When orthorhombic ScIn3O6 (Pmn2_1) is calculated with GGA-PBEsol, the theoretical energy band gap is 1.4 eV.
In experiments on NbRu (P4/mmm), the volume is 15.21 Å³/atom (diffraction). When orthorhombic NbRu (Cmcm) is calculated with GGA-PBEsol, the average volume per atom is 16 Å3/atom.